Computed values

IrCuAl2 [Fm-3m] / DFT-r2SCAN / bulk modulus B 189 GPa
Co2SiO4 [Pnma] / DFT-r2SCAN / bulk modulus B 152 GPa [experiment: bulk modulus 148.2 GPa (olivine, single crystal, 298 K, adiabatic, Hill average of single-crystal constants, resonance)]
InSe₃Y [R3m, rhombohedral] / r2SCAN+rVV10 / bulk modulus B 36 GPa
O₁₂SnV₄ [P1̄, triclinic] / r2SCAN+rVV10 / bulk modulus B 90 GPa
corundum-type thallium sesquioxide / DFT-r2SCAN / bulk modulus B 130 GPa [experiment: Tl2O3 (Ia-3): bulk modulus 147 GPa (powder, equation of state)]
AlRe₄Ti₅ [P4/m, tetragonal] / DFT-r2SCAN / bulk modulus B 205 GPa
Sc2Ni3 [I4/mmm] / DFT-r2SCAN / bulk modulus B 121 GPa
Ga₂RhSi₂ [C2/m, monoclinic] / DFT-r2SCAN / bulk modulus B 125 GPa
AlCaMg [Imma, orthorhombic] / DFT-r2SCAN / bulk modulus B 43 GPa
pyrochlore yttrium hafnate [Fd3̄m, cubic] / r2SCAN+rVV10 / bulk modulus B 186 GPa
CrF₆In₃ [R3̄, rhombohedral] / DFT-r2SCAN / bulk modulus B 25 GPa
GaLaTe₂ [Cmcm, orthorhombic] / r2SCAN+rVV10 / bulk modulus B 49 GPa
Sc₂Si₃ [Fdd2, orthorhombic] / DFT-r2SCAN / bulk modulus B 108 GPa
Sc7As3Te6 [C2/m] / r2SCAN+rVV10 / bulk modulus B 56 GPa
CuTe₂Y [P3m1, trigonal] / DFT-r2SCAN / bulk modulus B 54 GPa
KZn2(BO3)Cl2 [R32] / DFT-r2SCAN / bulk modulus B 34 GPa